Calculated properties

## Ag$_{7}$Cd (Cmmm)
r²SCAN results
N(E) within ~0.2 eV of E$_{F}$: 0.258 states/eV per atom

## ScInYGaN$_{4}$ (P2/m), +1.6% uniaxial strain along [100], other dimensions held
revPBE results
calculated minimum direct energy gap: 0.294 eV

## CsNO (Amm2)
MACE-MPA-0 (machine-learned potential) results
remark: doubtful: it relaxed to a cell whose proportions differ from the given one's by over 8%
cell volume per atom: 25.0 A^3/atom

## zinc monosulfide (P6$_{3}$mc), -0.8% biaxial strain in the (0001) plane
r²SCAN results
out-of-plane strain normal to (0001): 0.486 %

## Dy$_{2}$Fe$_{17}$C$_{3}$ (R$\bar{3}$m)
GGA-PBE results
ΔH$_{f}$: -0.09 eV/atom

## SnGeC$_{2}$ (Cm)
r²SCAN results
cell parameter a: 5.881 Å
cell parameter along the b axis: 10.18 Å
lattice parameter c: 5.561 Å
density: 6.443 g/cc
average nearest-neighbor distance: 2.028 Å
angle between the a and c axes of the conventional cell: 90.01 degrees

## TiNbCu4 (F-43m)
MACE-MPA-0 (machine-learned potential) results
isotropic shear modulus μ (Hill approximation): 56.55 GPa
polycrystalline Young's modulus (Hill): 150.2 GPa
elastic constant C$_{11}$: 218.2 GPa
elastic constant C$_{12}$: 109.1 GPa
elastic constant C$_{44}$: 57.92 GPa

## Ga$_{5}$AlP$_{5}$As (Cm), -1% biaxial strain in the (001) plane
DFT-LDA results
cell volume per atom: 20.0 A^3/atom

## MgGeSb$_{2}$ (Pna2$_{1}$)
BLYP+D3 results
ΔH$_{f}$: -0.19 eV/atom

## Y2InGaO6 (P-6m2)
r²SCAN results
effective mass of electrons: 0.41 mₑ

## CoNi$_{2}$TeO$_{6}$ (R3)
GGA-PBE results
highest spin moment of any atom: 2.463 Bohr magnetons

## CaHfRu$_{4}$Ge$_{4}$ (C2/m), +3.6% shear strain between [001] and [010]
MACE-MPA-0 (machine-learned potential) results
strain energy per atom: 6.023 meV/atom
τ: 3.004 GPa

## titanium monosilicide (Cmmm)
GGA-PBEsol results
ΔH$_{f}$: -0.62 eV/atom
experiment: TiSi (Pnma): formation enthalpy = -143 kJ/mol (mass spectrometry)

## Ta$_{2}$S$_{5}$ (Cmmm)
MS2 results
remark: doubtful: it includes the strain energy of another functional's geometry
ΔH$_{f}$: -0.60 eV/atom

## Sn$_{4}$Ge$_{9}$Si$_{3}$ (P3m1)
PET-MAD-S 1.6 (machine-learned potential) results
bulk modulus: 57 GPa

## wolfram, -1.5% biaxial strain in the (110) plane
SevenNet-l3i5 (machine-learned potential) results
cell volume per atom: 16.0 A^3/atom
experiment: unstrained W (Im-3m): volume = 15.85 Å³/atom (298 K, diffraction)

## TaBGe2 (P3m1)
r²SCAN results
cell volume per atom: 17.1 A^3/atom

## CoNiSi2 (P4/mmm), on the lattice of CoPtSi2
r²SCAN results
magnetic moment per atom: 0.22 μB per atom

## delta3-molybdenum mononitride, +1.5% biaxial strain in the (0001) plane
GGA-PBE results
cell volume per atom: 10.3 A^3/atom
experiment: unstrained MoN (P63mc): volume = 10.01 Å³/atom (diffraction)

## Sn$_{5}$O$_{6}$ (P2$_{1}$/c), +3.6% uniaxial strain along [001]
PBE0 results
calculated minimum direct energy gap: 3.205 eV

## InSc2GaN4 (I-4m2)
PET-OMat-S (machine-learned potential) results
cell volume per atom: 11.6 A^3/atom

## LaOs$_{3}$Si$_{2}$ (P6/mmm)
GGA-PBE results
remark: doubtful
N(E) within ~0.2 eV of E$_{F}$: 0.907 states/eV per atom

## Mn$_{2}$PtZn (P4mm)
MACE-MPA-0 (machine-learned potential) results
remark: not the ground state; doubtful: it relaxed to a cell whose proportions differ from the given one's by over 8%
minimum optical phonon frequency ω$_{min}$ at the Γ point (imaginary modes negative): 116.5 cm^-1

## hafnium zirconate (Pban), +1% biaxial strain in the (100) plane
GGA-PBE results
strain energy per atom: 2.394 meV/atom
average in-plane stress (tensile positive): 3.517 GPa

## CoNi$_{3}$Si$_{8}$ (C2/m), +0.5% uniaxial strain along [010]
GGA-PBEsol results
cell parameter a: 12.56 Å
cell parameter along the b axis: 3.812 Å
lattice parameter c: 6.534 Å
density: 4.962 g/cc
average nearest-neighbor distance: 2.302 Å
smallest first-neighbour distance of nickel: 2.302 Å

## wurtzite MgSe (P63mc)
GGA-PBEsol results
cell volume per atom: 26.1 A^3/atom

## GeSi2N4 (P21/m)
revPBE+D3(BJ) results
calculated band gap: 3.79 eV

## copper monoxide (P4$_{2}$/mmc), +3% biaxial strain in the (001) plane
GGA-PBE results
cell parameter a: 3.032 Å
lattice parameter c: 5.059 Å
density: 5.679 g/cc
average nearest-neighbor distance: 1.974 Å
smallest first-neighbour distance of oxygen: 1.974 Å
longest O–neighbour distance in the first coordination sphere: 1.974 Å
experiment: unstrained CuO (tenorite, C2/c): density = 6.5 g/cm³ (mineral specific gravity)

## GeSnSe4, sheet, +0.8% biaxial strain in its plane
DFT-LDA results
ionization energy: 5.96 eV

## scandium orthotantalate (P2$_{1}$), +4.5% biaxial strain in the (100) plane
GGA-PBEsol results
longest Ta–neighbour distance in the first coordination sphere: 2.275 Å
out-of-plane strain normal to (100): -3.022 %

## Sr2CuCl4I2 (I4/mmm), at 3 GPa
CHGNet 0.3.0 (machine-learned potential) results
cell volume per atom: 28.7 A^3/atom

## Hf3Nb2O10 (I4/mmm), -2.4% biaxial strain in the (001) plane
PET-MAD-S 1.6 (machine-learned potential) results
cell volume per atom: 10.2 A^3/atom